Computed values

- CdSn2ZnO4 [Imm2], under an applied pressure of 3 GPa: HSE06@PBE theoretical band gap 1.04 eV
- Cu3As (tricopper arsenide) [P63/mmc]: PET-OMAD-S (machine-learned potential) energy of formation 0.12 eV per atom [lab value: Cu3As (phase not stated): formation enthalpy -2.8 kcal/mol (298 K)]
- TaNbO5 [Pm], +2% biaxial (001) strain at constant perpendicular cell length: DFT (PBEsol) (remark: doubtful) hole mass (harmonic mean over directions) 2.217 m_e
- MgZn5O6 [R3]: vdW-DF-cx mean electron mass 0.19 electron masses
- PdSe (palladium(II) selenide) [Fm-3m]: WC volume 17.8 Å³ per atom [lab value: PdSe (P42/mbc): volume 19.50 Å³/atom (153 K, diffraction)]
- WPF [P-6m2], under an applied pressure of 3 GPa: PBE+D3(BJ) volume 14.1 Å³ per atom
- BiAgO2 [P63/mmc]: DFT (PBEsol) volume 18.5 Å³ per atom
- calcite-type ScBO3 [R-3c], on the lattice of InBO3: r2SCAN meta-GGA theoretical smallest direct gap 4.573 eV
- Mg2RuO4 [Cmce]: DFT (PBEsol) volume 10.9 Å³ per atom
- Pd2Au3Cd2Si3 [P2/m]: PET-OMat-S (machine-learned potential) lowest optical phonon at the zone centre (negative if imaginary) 16.14 cm⁻¹
- NdRh3C [Pm-3m], biaxial ε∥ = -1.5%, (001) plane: revPBE volume 15.1 Å³ per atom
- tetragonal WSi2 [I4/mmm]: DFT (PBEsol) volume 13.3 Å³ per atom [lab value: volume 13.48 Å³/atom (diffraction)]
- Mn2CrAs2O9 [Iba2]: PBE+U lattice constant a 9.265 Å, lattice constant b 9.274 Å, lattice constant c 10.23 Å
- Ba2ZrPbO6 [P4/mmm]: DFT (PBE) theoretical smallest direct gap 0.621 eV
- Co2Ni2Cu [R3m]: r2SCAN meta-GGA net moment 0.98 μB per atom
- YCu2GaO4 [P-3m1], fixed ScCu2GaO4 cell: DFT (PBEsol) elastic constant C33 513.4 GPa, elastic constant C44 1.62 GPa, Poisson's ratio (Hill average) 0.440
- Co2Ni2VGe [P3m1], under an applied pressure of 5 GPa: DFT (PBEsol) density of states within about 0.2 eV of the Fermi level 0.967 states/eV per atom
- TlPbI2Br [P4/mmm], at 6 GPa: DFT (PBE) theoretical smallest direct gap 0.489 eV
- BiSb5Se3Te6, two-dimensional (2D) nanosheet, uniaxial ε = -1.5% along the shortest lattice translation: revPBE+D3(BJ) ionization potential 4.87 eV
- Sr2TiRuO6 [I4/m], +2.4% biaxial strain in the (001) plane: rev-vdW-DF2 density of states within about 0.2 eV of the Fermi level 0.284 states/eV per atom, spin polarisation near the Fermi level -62.95 %, largest spin moment on one atom 1.369 μB
- NbWS4 [Cm], biaxial ε∥ = -1%, (100) plane: r2SCAN+D3(BJ) density of states within about 0.2 eV of the Fermi level 0.413 states/eV per atom, energy relative to the unstrained cell 3.569 meV/atom, mean in-plane stress, positive in tension -2.914 GPa
- BiSbTe3 [R3m], under uniaxial strain of +2.25% in the [1-100] direction: PET-OMat-S+D3(BJ) (machine-learned potential) volume 33.1 Å³ per atom
- MnBi2Se4 [C2/m], biaxial ε∥ = -1.5%, (001) plane: HSE06 hybrid DFT theoretical band gap 1.21 eV
- NaLiSb2F12 [R-3m], biaxial ε∥ = -0.8%, (10-10) plane: DFT (PBE) energy relative to the unstrained cell 0.476 meV/atom, mean in-plane stress, positive in tension -0.297 GPa